* GaYBa₂Te₅ in Cmc2₁: DFT-r2SCAN atomic volume 36.5 Å³ per atom [experiment: volume 34.73 Å³/atom (153 K, diffraction)]
* Sb5O7I in P21/c: rev-vdW-DF2 atomic volume 19.2 Å³ per atom [experiment: volume 19.20 Å³/atom (diffraction)]
* ReK₂H₉ in P6̄2m: HSEsol atomic volume 11.7 Å³ per atom [experiment: volume 12.23 Å³/atom (diffraction)]
* FeSb₂O₄ in P4₂/mbc: PBE0 cell length a 8.704 angstrom, unit-cell edge length c 5.919 angstrom [experiment: a = 8.616, c = 5.921 Å (powder)]
* CsCdAuS2 in Cmme: revPBE+D3 ΔHf -0.70 eV/atom
* CoB in Pnma: DFT-HSE06 calculated smallest direct band-gap energy Eg,dir 0.08 eV
* face-centered cubic Rh: rVV10 atomic volume 14.5 Å³ per atom [experiment: volume 13.75 Å³/atom (diffraction)]
* zircon-type YAsO4 in I41/amd: revPBE ΔHf -2.22 eV/atom